Calculated properties

| crystal | space group | case | experiment | theory | cell volume per atom [Å3/atom] |
|---|---|---|---|---|---|
| NiSi<sub>4</sub> | R-3m, no. 166 | - | - | r²SCAN | 15.4 |
| BaCdO<sub>2</sub> | Cmcm, no. 63 | - | BaCdO2 (Pnma): volume 16.86 Å³/atom (diffraction) | r²SCAN | 20.2 |
| YPd<sub>2</sub>Al<sub>3</sub> | P6/mmm, no. 191 | - | - | r²SCAN | 17.4 |
| vacancy-ordered double perovskite Rb<sub>2</sub>PtI<sub>6</sub> | - | - | volume 39.20 Å³/atom (diffraction) | r2SCAN+rVV10 | 38.8 |
| In<sub>2</sub>Pb<sub>4</sub>Sn | I4/mmm, no. 139 | - | - | r2SCAN+rVV10 | 28.6 |
| Y<sub>2</sub>RuSi<sub>3</sub> | P6/mmm, no. 191 | - | - | r2SCAN+rVV10 | 18.9 |
| C15b PrMgNi<sub>4</sub> | - | - | - | r²SCAN | 14.6 |
| AcTe | Fm-3m, no. 225 | - | - | r2SCAN+rVV10 | 37.1 |
| MgPt<sub>2</sub>Zn | I4/mmm, no. 139 | - | - | r²SCAN | 14.7 |
| LiAg<sub>2</sub>Ga | Fm-3m, no. 225 | - | - | r²SCAN | 15.6 |
| Na3PO4 | P-43n | no spin | - | r²SCAN | 12.8 |
| PtI<sub>2</sub> | C2/m, no. 12 | - | - | r2SCAN+D4 | 34.8 |